First-principles data

AgPd2Zn [Fm-3m], started as Fm-3m; rMS-RPBEl; energy of formation -0.3 eV/atom
Au3 Cr1 [Pm3̄m]; PET-OMat-S (machine-learned potential); bulk modulus 118 GPa
TiSi2-type TiGe₂, ε_biax = +1% in the (010) plane; r²SCAN+SOC; volume 16 Å³/atom; vs expt.: unstrained TiGe2 (Fddd): volume 15.97 Å³/atom (diffraction)
CuS2C2O6F6 [P-1]; HSE06+D3(BJ); net moment 0.1 μB/atom